vdW-DF-cx predicts that Ti2Ag (space group Cmcm) has a magnetic moment of 0.0 μ_B/atom.
r²SCAN+rVV10 predicts that Cr2MnO8 (space group P-3) (two-up, one-down spin sequence) has a magnetic moment of 0.1 μ_B/atom.
EV93 gives Cd2Zn4NiMn (space group P4/mmm) a magnetic moment of 0.4 μ_B/atom.
LDA gives α-cristobalite silica (space group P4_12_12) (remark: doubtful: it includes the strain energy of another functional's geometry) an E_form of -3.2 eV atom⁻¹. Experimentally, SiO2 (P41212) has a formation enthalpy of -216.9 kcal/mol (α-cristobalite, 298 K).
r2SCAN predicts that Fe6CSi2 (space group P-62m) (spin-polarized, FM) has a magnetic moment of 1.4 μ_B/atom.
PBEsol gives indium(III) oxide (In2O3) (space group C2/m) a volume per atom of 12 Å³ per atom. Experiment gives In2O3 (R-3c) a volume of 12.61 Å³/atom (diffraction).
r2SCAN predicts that Zr5Ge (space group P-62m) has an E_form of -0.2 eV atom⁻¹.
optB88-vdW gives PbSiP2 (space group P3m1) a calculated smallest direct gap of 0.540 eV.
LDA+SOC predicts that Ni2SSe2 (space group R-3m) (under an applied pressure of 3 GPa) has an electronic DOS in a window of about ±0.2 eV centered on the Fermi energy of 0.594 states/eV per atom.
r2SCAN gives BiInZn3Se6 (space group R3) (remark: doubtful) a hole conductivity effective mass (directional harmonic mean) of 0.724 mₑ.
SevenNet-l3i5 (machine-learned potential) gives Sr2Li2CoO2Se2 (space group I4/mmm) (remark: doubtful: it relaxed to a cell whose proportions differ from the given one's by over 8%) a softest optical mode frequency at q = 0 (negative if unstable) of -45.48 cm-1.
HSE06 predicts that MnCdSe2 (space group Cm) has a largest atomic spin magnetic moment of 4.481 Bohr magnetons.
PBEsol predicts that BiPd2 (space group Cmc2_1) has a bulk modulus B of 127 GPa.
evGW@r²SCAN gives Cd2BiSbO6 (space group R-3) (on the lattice of Zn2BiSbO6) a calculated smallest direct gap of 3.962 eV and a median photon energy of the optical transitions of 9.346 eV.
HSE06 predicts that Sc2SbSe (space group R-3m) has an E_form of -1.4 eV atom⁻¹.
PBEsol gives MnSc3Mg2S8 (space group R-3m) a magnetic moment of 0.3 μ_B/atom.
r2SCAN gives Ge5Si5C2 (space group Cm) (+2.4% [010] uniaxial strain, lateral dimensions fixed) an electronic DOS in a window of about ±0.4 eV centered on the Fermi energy of 0.099 states/eV per atom, a ΔE vs. the undeformed cell of 5.203 meV atom⁻¹ and an applied uniaxial stress (σ > 0 for tension) of 4.031 GPa.
HSE06 gives GaAuNa2F6 (space group C2/m) (+1% (100) biaxial strain) a calculated smallest direct gap of 4.728 eV, a ΔE vs. the undeformed cell of 0.152 meV atom⁻¹ and an average in-plane stress (tensile positive) of 0.487 GPa.
r2SCAN predicts that chalcopyrite magnesium silicon arsenide (under +1.5% shear between [100] and [001]) has an absorption edge at α = 10 μm⁻¹ of 2.606 eV, a power reflection coefficient at 589 nm of 31.30 %, an optical constant n at 589 nm of 3.540, an extinction coefficient at 589 nm of 0.010, an optical constant n at 193 nm of 1.621 and an extinction coefficient at 193 nm of 2.451.
rVV10 predicts that C18H10F6 (space group P-1) (under an applied pressure of 2 GPa) has a volume per atom of 9 Å³ per atom. As measured, C18H10F6 (P-1) at ambient pressure has a volume of 10.45 Å³/atom (183 K, diffraction).
r2SCAN predicts that B1 yttrium nitride (-1% uniaxial strain parallel to [001]) has a volume per atom of 15 Å³ per atom. As measured, unstrained YN (Fm-3m) has a volume of 14.50 Å³/atom (diffraction).
r2SCAN predicts that Ge5Si10C (space group P3m1) (+2% (0001) biaxial strain, out-of-plane dimension fixed) has an electronic DOS in a window of about ±0.4 eV centered on the Fermi energy of 0.057 states/eV per atom and an average in-plane stress (tensile positive) of 4.353 GPa.
HSE06+D3 gives tin disulfide (SnS2) (space group P2_1/c) a mean distance d_avg of the 4 nearest atoms from the Sn site of 2.403 Å.
MACE-MPA-0 (machine-learned potential) predicts that Rb6OSe2 (space group P-3m1) has a softest optical mode frequency at q = 0 (negative if unstable) of -33.75 cm-1.
PET-OMat-S (machine-learned potential) predicts that AlIn2SbAs2 (space group Imm2) (remark: without LO-TO splitting) has an ω_max(Γ) of 316 cm-1.
PBEsol predicts that AlTaZr (space group P6_3/mmc) has a softest optical mode frequency at q = 0 (negative if unstable) of 106.4 cm-1.
PBEsol gives zinc germanium nitride (ZnGeN2) (space group R-3m) a softest optical mode frequency at q = 0 (negative if unstable) of 65.75 cm-1, a power reflection coefficient at 589 nm of 49.71 %, an extinction coefficient at 589 nm of 2.801 and an optical constant n at 193 nm of 1.512. Experiment gives ZnGeN2 (alloy, P63mc) a refractive index of 2.35 (film, at 632.8 nm, rutile prism coupling).
SevenNet-0 (machine-learned potential) predicts that BiHgP (space group R3m) (remark: doubtful: it relaxed to a cell whose proportions differ from the given one's by over 8%; without LO-TO splitting) has an ω_max(Γ) of 276 cm-1.
r2SCAN predicts that Cu2NiTi (space group P2_1/m) has a distance from nickel to the closest atom in its first coordination shell of 2.411 Å and a first-shell Ni bond distance (max.) of 2.821 Å.
HSE06 gives CuAgGa2Se4 (space group C2) a calculated electronic band gap of 1.3 eV.
HSE06 gives W5Ta (space group C2/m) an electronic DOS in a window of about ±0.2 eV centered on the Fermi energy of 0.265 states/eV per atom, a Hill-averaged shear modulus GH of 147.5 GPa, a VRH-averaged elastic modulus E of 381.8 GPa, an isotropic Poisson ratio (VRH) of 0.294, a polycrystalline longitudinal elastic wave velocity vl of 5.172 km s⁻¹ and a polycrystalline transverse sound velocity of 2.795 km s⁻¹.
r2SCAN predicts that Mg3Zr2TaZn3Sn3 (space group P-1) (P-1 order with 44% unlike pairs) has a volume per atom of 19 Å³ per atom.